Computed values

Within MS-PBEl, orthorhombic Ga₆Co₅V (space group Immm, #71) is found to have a mean density of states in a window of roughly ±0.4 eV centred on EF of 0.415 states/eV per atom, a spin polarization ratio near the Fermi energy of 16.29 % and a max. atomic spin moment ms of 1.767 Bohr magnetons.
Within PBEsol, rhombohedral ZnBa₂TeO₆ (space group R3̄m, #166) is found to have a volume of 14.0 Å3/atom.
monoclinic Pt₄CoFe (space group P2₁/m, #11) was studied in BEEF-vdW, where its mean density of states in a window of roughly ±0.4 eV centred on EF equals 1.028 states/eV per atom, its spin polarization ratio near the Fermi energy equals -35.54 % and its max. atomic spin moment ms equals 3.077 Bohr magnetons.
Within SevenNet-l3i5 (machine-learned potential), tetragonal AgRh₆Cr (space group P4/mmm, #123) is found to have a ΔEf of 0.01 eV/atom.
rhombohedral In₃Pd₄ (space group R3̄, #148) was studied in HSE06, where its ΔEf equals -0.72 eV/atom.
hexagonal Bi₂NiMn₆ (space group P6̄2m, #189) was studied in r²SCAN+rVV10 (remark: doubtful), where its total magnetic moment per atom equals 0.05 Bohr magnetons per atom.
Within PBEsol, orthorhombic FeMg₂O₄ (space group Cmmm, #65) (spins up-up-down) is found to have a total magnetic moment per atom of 0.09 Bohr magnetons per atom.
Within HSE06+D3, alpha-carbon tetrafluoride (space group C2/c, #15) is found to have a volume of 13.3 Å3/atom. Experiment gives it a volume of 13.28 Å³/atom (diffraction).
tetragonal Au₂NiPd₃ (space group P4/mmm, #123) was studied in PBEsol, where its lowest zone-center optical phonon frequency (negative if imaginary) equals 63.15 cm^-1.
LaCuGe (space group P-6m2) (+1.5% biaxial strain in the (0001) plane) was studied in WC, where its volume equals 21.7 Å3/atom.
Within r2SCAN, trigonal VZr₂Hf₃N₆ (space group P3m1, #156) (-1% biaxial strain in the (0001) plane) is found to have a volume of 11.1 Å3/atom.
tetragonal Al₂CuCoRu₂Ti₂ (space group P4̄m2, #115) (P-4m2 order with 33% unlike pairs) was studied in r2SCAN, where its volume equals 13.3 Å3/atom.
monoclinic C₅H₄O₃ (space group P2₁/c, #14) (at 4 GPa) was studied in DD-PBE0, where its calculated bandgap equals 5.82 eV.
trigonal Ru₂PtCoSi₅ (space group P3m1, #156) was studied in HSEsol, where its mean density of states in a window of roughly ±0.2 eV centred on EF equals 0.251 states/eV per atom.
Within MS2, rhombohedral NbBi₂CaO₆ (space group R3, #146) is found to have a reflectance R at λ = 589 nm of 15.42 %, a refractive index at 589 nm of 2.174, an extinction coefficient k at 589 nm of 0.455, a refractive index at 193 nm of 1.846 and an extinction coefficient k at 193 nm of 1.778.
monoclinic Fe₂Y₄Cd₃ (space group P2/m, #10) was studied in r2SCAN, where its total magnetic moment per atom equals 0.37 Bohr magnetons per atom.